Calculations on Rb2MnTe2 [Ibam, No. 72] (-1.5% biaxial strain in the (001) plane) with DFT (PBE) yield a mean atomic volume of 40.1 Å³ per atom. In the lab, unstrained Rb2MnTe2 (Ibam) shows a volume of 39.08 Å³/atom (diffraction).

With DFT (PBE), we obtain for ordered NaTa0.5Nb0.5O3 [R3, No. 146] (+0.75% biaxial strain in the (0001) plane) a lattice parameter a of 5.423 Å, a c lattice constant of 15.85 Å, a calculated density of 5.132 g/cm³, an average nearest-neighbour interatomic distance of 2.015 Å, a minimum first-shell distance around Na of 2.399 Å and a longest Na–X distance (X = first-shell neighbor) of 2.537 Å.

Calculations on TiV3O6 [R3, No. 146] with MACE-MPA-0 (machine-learned potential) yield a mean atomic volume of 10.8 Å³ per atom.

Calculations on AgBa3N [P6_3/mmc, No. 194] with PET-OMat-S (machine-learned potential) yield a single-crystal elastic constant C11 of 31.37 GPa, a single-crystal elastic constant C12 of 16.34 GPa, a single-crystal elastic constant C13 of 3.76 GPa, a single-crystal elastic constant C33 of 48.96 GPa and a single-crystal elastic constant C44 of -5.43 GPa.

Calculations on ordered MoS0.25Se1.75 [Pm, No. 6] (+1.5% biaxial strain in the (001) plane) with GFN1-xTB (tight binding) (remark: doubtful: it relaxed to a cell whose proportions differ from the given one's by over 8%) yield a computed minimum direct band gap of 0.950 eV.

With PW91, we obtain for Mn6ZnGeC2 [P4/mmm, No. 123] (+4.5% shear strain between [100] and [001]) a magnetic moment per atom of 0.91 Bohr magnetons per atom.

Calculations on ordered Sr0.5Ca0.5CuO2 [I4/mmm, No. 139] (+1% biaxial strain in the (001) plane) with DFT (PBEsol) yield a DOS within ~0.2 eV of E_F of 0.198 states/eV per atom.

Calculations on HfGeSi2O8 [Pm, No. 6] with DFT (PBE) yield a directionally averaged hole effective mass (harmonic mean) of 1.641 m_e.

With MACE-MPA-0 (machine-learned potential), we obtain for Ni9Pt2Co [P4/mmm] a polycrystalline shear modulus in the Voigt-Reuss-Hill approximation of 97.32 GPa, an E_VRH of 254.2 GPa, a single-crystal elastic constant C11 of 304.3 GPa, a single-crystal elastic constant C12 of 175.7 GPa, a single-crystal elastic constant C13 of 176.7 GPa and a single-crystal elastic constant C33 of 301.0 GPa.

Calculations on TiMo3Co8 [P-4m2, No. 115] (+2% biaxial strain in the (001) plane) with SCAN yield a magnetic moment per atom of 1.15 Bohr magnetons per atom.

With PET-OMat-S (machine-learned potential), we obtain for ordered Hg0.5Zn0.5Te [P3m1, No. 156] (+0.5% uniaxial strain along [0001]) (remark: without LO-TO splitting) a top zone-centre optical mode of 162 1/cm.

With r2SCAN meta-GGA, we obtain for In3PAsSb [Imm2, No. 44] a mean atomic volume of 29.6 Å³ per atom.

Calculations on LiTaO3 [R-3c, No. 167] (+2% uniaxial strain along [0001]) with HSE06@PBE (remark: doubtful: the step to a band edge, which was taken from another method's bands, may not hold here) yield a computed minimum direct band gap of 5.227 eV. As measured, unstrained LiTaO3 (R3c) has a smallest direct gap of 4.9 eV (298 K).

With MACE-MPA-0 (machine-learned potential), we obtain for LaCeH6 [R-3m, No. 166] (+3% biaxial strain in the (11-20) plane) a strain-induced change in total energy of 10.12 meV atom⁻¹ and a half-trace of the in-plane stress tensor (compression negative) of 4.971 GPa.

With HSE06@PBE, we obtain for Ga3Al3As5Sb [Cm, No. 8] (+1% biaxial strain in the (001) plane) a computed minimum direct band gap of 1.204 eV.

Calculations on a two-dimensional structure of VS2 (-1.5% uniaxial strain along a shortest lattice vector) with DFT (PBE) yield an IP of 5.86 eV.

Calculations on NiAuSn2 [P-3m1, No. 164] with BLYP yield a DOS within ~0.2 eV of E_F of 0.545 states/eV per atom and a mean Fermi speed of 6.499 10⁵ m/s.

With DFT (PBEsol), we obtain for Sc3Ta3Al2N2 [Amm2, No. 38] (+3% uniaxial strain along [100]) a lattice parameter a of 8.871 Å, a lattice constant b of 3.181 Å, a c lattice constant of 10.99 Å, a calculated density of 8.136 g/cm³, an average nearest-neighbour interatomic distance of 2.295 Å and a minimum first-shell distance around N of 2.135 Å.

With BLYP, we obtain for ordered Hf0.5Zr0.5O2 [P-4m2, No. 115] (+1.2% biaxial strain in the (001) plane) a computed minimum direct band gap of 4.166 eV.

Calculations on GeSiC [P3m1, No. 156] with DFT (PBEsol) yield a DOS within ~0.2 eV of E_F of 0.180 states/eV per atom.

Calculations on Ta4RuS8 [P-3m1, No. 164] with PBE+D3(BJ) yield a formation energy from the elements of -1.04 eV/atom.

Calculations on TiTaCoAl [Pmmm, No. 47] (+3.38% shear strain between [001] and [100]) with DFT (PBEsol) yield a DOS within ~0.2 eV of E_F of 1.046 states/eV per atom and a mean Fermi speed of 3.374 10⁵ m/s.

With DFT (PBE), we obtain for TmCo2Si2 [I4/mmm, No. 139] a DOS within ~0.2 eV of E_F of 1.690 states/eV per atom, a spin polarisation near the Fermi level of -70.97 % and a highest spin moment of any atom of 1.432 μB.

Calculations on Ga2AlAs2Sb [Cm, No. 8] with DFT (PBE) yield a mean atomic volume of 25.6 Å³ per atom.